Calculated properties

r2SCAN gives Ag2GeTe2S in Cmc21 (remark: without LO-TO splitting) a maximum zone-center phonon frequency (no LO-TO splitting) of 314 1/cm.

SG4 gives hexagonal aluminum diboride in #191 (+2.4% axial strain along [11-20] at fixed cross-section) (remark: doubtful; without LO-TO splitting) a maximum zone-center phonon frequency (no LO-TO splitting) of 965 1/cm. In the lab, unstrained AlB2 (hexagonal AlB2-type, P6/mmm) shows a highest zone-centre phonon of 980 cm⁻¹ (Raman scattering).

PBEsol predicts that CsLi2Cl3 in Immm has an ω_max(Γ) of the simulation cell of 353.6 1/cm.

DD-r2SCANH+SOC gives Cu2ZnICl3 in Cm a calculated Eg of 3.99 eV.

PET-OMAD-S (machine-learned potential) gives AlB2-type zirconium diboride in #191 a bulk modulus of 221 GPa. Measurements on it find a bulk modulus of 215 GPa (AlB2 type).

HSE06 gives tetragonal BaRu2C2 in #139 a density of electronic states g(E) within roughly 0.2 eV on either side of the Fermi level of 0.250 states/eV per atom, an arithmetic mean of the Voigt and Reuss shear moduli of 60.43 GPa, a Young's modulus (Voigt–Reuss–Hill average) of 154.4 GPa, a single-crystal elastic constant C11 of 281.6 GPa, a single-crystal elastic constant C12 of 121.4 GPa and a single-crystal elastic constant C13 of 43.30 GPa.

SevenNet-0 (machine-learned potential) predicts that Ba2Zn2O2SeTe in P3m1 has a bulk modulus of 48 GPa.

r2SCAN+D3(BJ) predicts that orthorhombic AuS2Cl in #20 has a cell volume per atom of 24.3 A^3/atom.

HSE06 predicts that trigonal HgMg2S2Te in #156 has a cell volume per atom of 26.9 A^3/atom.

TASK predicts that Ga2B3P5 in Imm2 has a calculated Eg of 0.65 eV.

OFR2 predicts that Mn5Si in Cmmm (at 6 GPa) has a net magnetization of 0.50 μ_B/atom.

MS-B86bl gives orthorhombic ScTaN2O in #26 an average electron effective mass of 0.75 m_e.

PET-OMAD-S (machine-learned potential) predicts that tetragonal LaPt3Ga4 in #123 (remark: without LO-TO splitting) has a maximum zone-center phonon frequency (no LO-TO splitting) of 195 1/cm.

WC gives TiMo5 in C2/m a density of electronic states g(E) within roughly 0.2 eV on either side of the Fermi level of 0.561 states/eV per atom.

r2SCAN gives rhombohedral MgZnO2 in #160 (+1.2% (10-10) biaxial strain) an energy relative to the unstrained structure of 2.068 meV atom⁻¹ and a mean in-plane stress σ∥ (positive = tensile) of 2.414 GPa.

r2SCAN predicts that Ca2LaTaO6 in R-3 (+0.8% biaxial strain in the (0001) plane) has a cell volume per atom of 14.6 A^3/atom.

r2SCAN+D3(BJ) gives Rb2CaMgF6 in Fm-3m a heat of formation of -3.69 eV per atom.

rVV10 gives orthorhombic Ni9FeSn2 in #71 (remark: doubtful: it includes the strain energy of another functional's geometry) a heat of formation of -0.05 eV per atom.

vdW-DF3-opt1 gives monoclinic CdCu2SnTe3Se in #8 a density of electronic states g(E) within roughly 0.2 eV on either side of the Fermi level of 0.072 states/eV per atom.

r2SCAN gives tetragonal Mo2Ru in #139 a product of resistivity and electron mean free path in the ab plane of 4.516 10⁻¹⁶ Ω m² and a ρλ along the c-axis of 6.636 10⁻¹⁶ Ω m².

M06-SX gives tetragonal RbLiCdS2 in #119 a calculated Eg of 3.17 eV.

HSE06+D3(BJ) gives trigonal Sc2B in #164 (at the lattice parameters of Sc2C) a lowest zone-centre optic mode frequency (negative when imaginary) of 176.2 1/cm.

r2SCAN gives rhombohedral Ba2AgSi in #160 a cell volume per atom of 41.4 A^3/atom.

DD-r2SCANH gives Ga4AlP4As in Imm2 (+1.6% biaxial strain in the (010) plane, other dimensions held) a calculated direct band gap of 2.203 eV.